Simulation summary

At the Stillinger-Weber (force field) level, Cd₂HgS₃ [Imm2, orthorhombic] (-2.25% equibiaxial strain in (001)) shows a min. optical phonon freq. at Γ (imag. as negative) of 85.56 cm-1. According to SevenNet-0 (machine-learned potential), Mg₆ZnSn [P4/mmm, tetragonal] has a formation energy per atom of -0.07 eV per atom. At the PBE level, ordered W₁.₂Mo₀.₈Ni [P4₂/mnm, tetragonal] shows a mean atomic volume of 14.2 Å3/atom. At the optB88-vdW level, TaWAl₆ [P6̄m2, hexagonal] (at the lattice parameters of TaWCu₆) shows a N(E) within ~0.2 eV of EF of 0.437 states/eV per atom. According to SCAN, niobium diarsenide (NbAs₂) [Pa3̄, cubic] has a N(E) within ~0.4 eV of EF of 1.132 states/eV per atom. At the PET-MAD-S 1.6 (machine-learned potential) level, In5Ga3N8 [Cmm2] shows a VRH shear modulus G of 70.53 GPa and an E_Hill of 183.7 GPa. According to LDA, magnesium metagermanate (MgGeO₃) [I4/mcm, tetragonal] (external pressure of 5 GPa) has an electron effective mass m* of 0.32 mₑ. According to MACE-MPA-0 (machine-learned potential), ordered AlAs₀.₂₅P₀.₇₅ [P4̄3m, cubic] (remark: without LO-TO splitting) has a highest Γ-point phonon frequency of 402 cm-1. According to r2SCAN+D3(BJ), sulfur (S) [P3₂21, trigonal] (remark: doubtful) has a c lattice constant of 4.357 angstrom. According to PBEsol, Mo₃Ru₃P₂ [Pm, monoclinic] has a N(E) within ~0.2 eV of EF of 0.715 states/eV per atom. According to r2SCAN, Ga₄As₃Bi [Pmm2, orthorhombic] (+1.5% equibiaxial strain in (001)) has an a-axis lattice constant of 4.182 angstrom, a unit cell dimension b of 8.384 angstrom, a c lattice constant of 5.759 angstrom, a ρ_calc of 5.860 g/cm³, an average nearest-neighbor distance of 2.506 angstrom and a distance from arsenic to the closest atom in its first coordination shell of 2.455 angstrom. Experiment gives BeO (P63mc) a volume of 6.90 Å³/atom (diffraction). According to r2SCAN, zinc-blende beryllium oxide has a mean atomic volume of 6.9 Å3/atom. According to LDA, HfTiN2 [P4/mmm] has a N(E) within ~0.2 eV of EF of 0.381 states/eV per atom and a ⟨vF⟩ of 7.803 10⁵ m/s. According to PBEsol, In2GaAs3 [P3m1] (+4.5% biaxial strain in the (0001) plane) has a perpendicular strain ε⊥ along the (0001) normal of -2.467 %. According to MACE-MPA-0 (machine-learned potential), ordered In₀.₅Ga₀.₅AlO₃ [R3, rhombohedral] has a K0 of 192 GPa. According to r2SCAN+D3(BJ)-ATM, Ti2NbTa2Si5 [R3m] has a formation energy per atom of -0.27 eV per atom. At the WC level, AgYOS [Pmm2] (on the lattice of KYOS) (remark: doubtful: so small a gap may close between the k-points) shows a theoretical electronic band gap of 0.02 eV. At the PBE+U level, Ba₂ZrVO₆ [I4/mmm, tetragonal] shows an a-axis lattice constant of 5.855 angstrom and a c lattice constant of 8.103 angstrom. According to MACE-MPA-0+D3(BJ) (machine-learned potential), NiBrI [R3m, rhombohedral] has a formation energy per atom of -0.51 eV per atom. At the r2SCAN level, NaMnH₃ [Pm3̄m, cubic] (remark: not the ground state) shows an electron effective mass m* of 1.19 mₑ. At the PBEsol level, ordered In₀.₅Al₀.₂₅Ga₀.₂₅N [Cm, monoclinic] (-1% equibiaxial strain in (100)) shows a theoretical direct gap Eg,dir of 0.870 eV. According to PBE+U, Na₃Mn₂O₄ [Fddd, orthorhombic] has a formation energy per atom of -1.77 eV per atom. At the GFN1-xTB (tight binding) level, a nanosheet of ordered W₀.₅Mo₀.₅S₂ (biaxial in-plane strain ε = +1%) (remark: without LO-TO splitting) shows a highest Γ-point phonon frequency of 427 cm-1. At the r2SCAN level, Ac₂ZnSn [Fm3̄m, cubic] (-0.5% equibiaxial strain in (001)) shows a min. optical phonon freq. at Γ (imag. as negative) of 81.25 cm-1. In experiments on unstrained TiN (B1, Fm-3m), the Debye temperature is 636 K (calorimetric, computed per mole of metal atoms, not per mole of all atoms, low-temperature specific heat). According to PET-OMat-S (machine-learned potential), titanium nitride (TiN) [Fm3̄m, cubic] (at the lattice parameters of ZrN) has an isotropic aggregate VP of 6.440 km/s, a transverse elastic wave velocity in the polycrystal of 3.899 km/s and a Debye temperature from elastic wave velocities of 558.3 K. According to LDA, TaSiC₂ [P3m1, trigonal] (-3% uniaxial deformation along [112̄0]) has a mean atomic volume of 11.8 Å3/atom. At the GFN1-xTB (tight binding) level, a sheet of Nb3WS4Se4 shows a theoretical electronic band gap of 0.00 eV. According to PBE, Ba₃Nb₂SnO₉ [P4/mmm, tetragonal] has a N(E) within ~0.4 eV of EF of 0.193 states/eV per atom. According to PBE, spinel magnesium thioaluminate (remark: without LO-TO splitting) has a highest Γ-point phonon frequency of 411 cm-1. At the PBE+D3(BJ) level, CdSn3Cu2O6 [P4mm] (-1.5% biaxial strain in the (001) plane) shows a N(E) within ~0.4 eV of EF of 0.237 states/eV per atom, a spin polarization around the Fermi energy of -2.34 %, a strain-induced change in total energy of 4.387 meV per atom and a mean in-plane normal stress in the tension-positive convention of -3.242 GPa. According to SevenNet-0 (machine-learned potential), a sheet of TaWS2Se2 (+1.5% biaxial strain in its plane) has a strain-induced change in total energy of 5.410 meV per atom and an average in-plane stress σ2D (+ tensile, − compressive) of 1.742 N/m. At the PBEsol level, CoNiSi₄ [P4/mmm, tetragonal] (-1% equibiaxial strain in (001)) shows an a-axis lattice constant of 3.733 angstrom, a c lattice constant of 5.404 angstrom, a ρ_calc of 5.071 g/cm³, an average nearest-neighbor distance of 2.295 angstrom, a distance from cobalt to the closest atom in its first coordination shell of 2.290 angstrom and a maximum first-shell Co–neighbour separation r_max of 2.290 angstrom.